DFT results

rVV10 predicts that a W(i)^× center in NbW2MoS8 (P-6m2) (periodic cell with 36 atoms) (remark: doubtful: the cells may differ in a second way, such as a distortion that only some of them made, so their differences needn't come from the stated change) has an electronic DOS in a window of about ±0.4 eV centered on the Fermi energy of 0.388 states/eV per atom. GGA-PBE gives a V(As)^× center in SrCo2As2 (I4/mmm) (periodic cell with 25 atoms) an electronic DOS in a window of about ±0.4 eV centered on the Fermi energy of 0.776 states/eV per atom, a degree of spin polarisation around EF of 10.93 %, a total spin magnetic moment of the cell of 1.712 μB and a highest spin magnetic moment among all atomic sites of 0.380 μB. GGA-PBEsol predicts that MgCu2-type ZrV2 has an electronic DOS in a window of about ±0.4 eV centered on the Fermi energy of 1.796 states/eV per atom. r²SCAN predicts that BaPtSb (P-6m2) (remark: doubtful) has an electronic DOS in a window of about ±0.4 eV centered on the Fermi energy of 0.531 states/eV per atom. GGA-PBEsol gives PtIr3Ge2Si2 (Pm) an electronic DOS in a window of about ±0.4 eV centered on the Fermi energy of 0.285 states/eV per atom. r²SCAN gives γ-Ni an electronic DOS in a window of about ±0.4 eV centered on the Fermi energy of 1.202 states/eV per atom, a degree of spin polarisation around EF of -77.38 % and a highest spin magnetic moment among all atomic sites of 0.749 μB. In experiments on Ni (Fm-3m), the ordered moment is 0.62 μB (for Ni, neutron scattering). r²SCAN gives Ag3In2Sn (P4/mmm) an electronic DOS in a window of about ±0.4 eV centered on the Fermi energy of 0.323 states/eV per atom. revTPSS gives a Ta(V) center in HfVMo2 (P2/m) (doped with 25% tantalum) an electronic DOS in a window of about ±0.4 eV centered on the Fermi energy of 0.995 states/eV per atom. DFT-LDA gives ordered In3Te3.5Se0.5 (Pm) (intermediate defect pair) an electronic DOS in a window of about ±0.4 eV centered on the Fermi energy of 0.267 states/eV per atom. SCAN gives an As(Si) center in NiSi2 (Fm-3m) (1 out of 16) an electronic DOS in a window of about ±0.4 eV centered on the Fermi energy of 0.270 states/eV per atom. MS2 predicts that a V(Zr)^× center (14-fold site) in Zr2TiPtSi4 (Pm) (periodic cell with 32 atoms) (remark: doubtful: the average over energy may be far from the value at the Fermi level itself, and can even change the other way) has an electronic DOS in a window of about ±0.4 eV centered on the Fermi energy of 0.493 states/eV per atom. PBE+D3 gives La2AgCuSi2 (P-6m2) an electronic DOS in a window of about ±0.4 eV centered on the Fermi energy of 0.677 states/eV per atom. GGA-PBE predicts that Ag3In (C2/m) has an electronic DOS in a window of about ±0.4 eV centered on the Fermi energy of 0.285 states/eV per atom. r²SCAN gives TiNbCo4 (F-43m) an electronic DOS in a window of about ±0.4 eV centered on the Fermi energy of 1.345 states/eV per atom. rSCAN gives a Ta(Mo) center in MoAs2 (C2/m) (doped with 25% tantalum) an electronic DOS in a window of about ±0.4 eV centered on the Fermi energy of 0.408 states/eV per atom. vdW-DF-cx predicts that a Se(As) center in B1 AlAs (1 out of 27) (remark: doubtful) has an electronic DOS in a window of about ±0.4 eV centered on the Fermi energy of 0.311 states/eV per atom. GGA-PBE predicts that Pt3PdGeSi3 (Pm) has an electronic DOS in a window of about ±0.4 eV centered on the Fermi energy of 0.254 states/eV per atom. GGA-PBEsol predicts that a Bi(Sn) center in Cu3Sn (P6_3/mmc) (1 out of 6) has an electronic DOS in a window of about ±0.4 eV centered on the Fermi energy of 0.264 states/eV per atom. GGA-PBEsol gives SrPbNb2O6 (Fm-3m) an electronic DOS in a window of about ±0.4 eV centered on the Fermi energy of 0.309 states/eV per atom. r²SCAN gives In substituting for Ge (next to 5 Ge and 5 W) in WGeSi (Amm2) (1 in 8) an electronic DOS in a window of about ±0.4 eV centered on the Fermi energy of 0.208 states/eV per atom. PW91 gives a Fe(Cu) center in NiCuAl2 (Cm) (doped with 25% iron) an electronic DOS in a window of about ±0.4 eV centered on the Fermi energy of 0.350 states/eV per atom, a degree of spin polarisation around EF of -13.34 %, a total spin magnetic moment of the cell of 0.989 μB and a highest spin magnetic moment among all atomic sites of 1.181 μB. GGA-PBE predicts that B substituting for C (site 1 of 2) in Si4C3Ge (Amm2) (8.33% B) has an electronic DOS in a window of about ±0.4 eV centered on the Fermi energy of 0.092 states/eV per atom. r²SCAN+rVV10 predicts that a Hf(Nb) center (site 2 of 3) in ordered NbAs0.25P0.75 (C2) (doped with 25% hafnium) has an electronic DOS in a window of about ±0.4 eV centered on the Fermi energy of 0.417 states/eV per atom. GGA-PBEsol gives Ta2W4C5N (Cm) an electronic DOS in a window of about ±0.4 eV centered on the Fermi energy of 0.331 states/eV per atom and a ΔH_mix relative to TaW2N3 (Amm2) and TaW2C3 (Amm2) of -55.73 meV atom⁻¹. GGA-PBE gives a P(Se) center in PdTeSe (P3m1) (1 out of 9) an electronic DOS in a window of about ±0.4 eV centered on the Fermi energy of 0.431 states/eV per atom. GGA-PBE gives a V(Rh)^× center in HfRh3 (Pm-3m) (periodic cell with 32 atoms) an electronic DOS in a window of about ±0.4 eV centered on the Fermi energy of 0.981 states/eV per atom. r²SCAN gives a sheet of TaS2 (remark: doubtful) an electronic DOS in a window of about ±0.4 eV centered on the Fermi energy of 0.600 states/eV per atom. GGA-PBEsol gives an Al(Zn) center (10-fold site) in Lu2Zn17 (R-3m) (1 out of 34) an electronic DOS in a window of about ±0.4 eV centered on the Fermi energy of 0.215 states/eV per atom. revPBE predicts that Ti3NbC2 (Imm2) has an electronic DOS in a window of about ±0.4 eV centered on the Fermi energy of 0.621 states/eV per atom. AM05 predicts that Ti3Ta2NbC6 (P2/m) has an electronic DOS in a window of about ±0.4 eV centered on the Fermi energy of 0.296 states/eV per atom. PBE+D3(BJ) gives a neutral Ge-on-Sn antisite (next to 2 Ge and 2 Sn) in GeSn3 (P2/m) (32-atom cell) an electronic DOS in a window of about ±0.4 eV centered on the Fermi energy of 0.124 states/eV per atom. GGA-PBE predicts that O substituting for N in Zr2AlN (P63/mmc) (25% O) has an electronic DOS in a window of about ±0.4 eV centered on the Fermi energy of 0.426 states/eV per atom.